Computed values

- monoclinic Sc4PSeS2 (P2/m), -2% biaxial strain in the (100) plane: r²SCAN mean density of states in a window of roughly ±0.2 eV centred on E_F 0.407 states/eV per atom, energy relative to the unstrained structure 8.058 meV atom⁻¹, mean in-plane stress (negative in compression) -3.384 GPa
- tetragonal Zn2CoFeHf8 (I4/mmm): r²SCAN mean density of states in a window of roughly ±0.4 eV centred on E_F 0.680 states/eV per atom, spin polarisation of the electronic states near the Fermi level -11.74 %, modulus of rigidity (Hill average) 63.55 GPa, polycrystalline Young's modulus (Hill) 162.8 GPa, elastic stiffness c11 194.1 GPa, elastic stiffness c12 90.38 GPa
- delafossite InCuO2 (R-3m), +3% shear strain between [1-100] and [11-20]: PBEsol (remark: doubtful) m_h* (harmonic average over directions) 2.382 mₑ
- tetragonal Ni3Pt2Ru3Mn2 (P4/mmm): r²SCAN (remark: doubtful) elastic stiffness c13 173.8 GPa, elastic stiffness c33 299.8 GPa, elastic stiffness c44 127.9 GPa, largest local spin magnetic moment μ_spin 3.929 μ_B, VRH Poisson's ratio 0.293, longitudinal wave velocity of the polycrystalline aggregate 5.404 km/s
- Y2AsSb (P3m1): HSE06 (remark: doubtful: it includes the strain energy of another functional's geometry) total energy with respect to the P63/mmc-ordered phase 36.56 meV atom⁻¹
- tetragonal Ga5CoY (P4/mmm): HSE06 computed VBM–CBM gap 0.00 eV [experimental value: band gap 0 eV (a metal, no gap)]
- rhombohedral ZnBa3S4 (R-3c): HSE06 computed min. direct gap 3.040 eV, m_h* (harmonic average over directions) 0.667 mₑ
- rhombohedral Al4CuPt2 (R-3m): mBEEF mean density of states in a window of roughly ±0.2 eV centred on E_F 0.299 states/eV per atom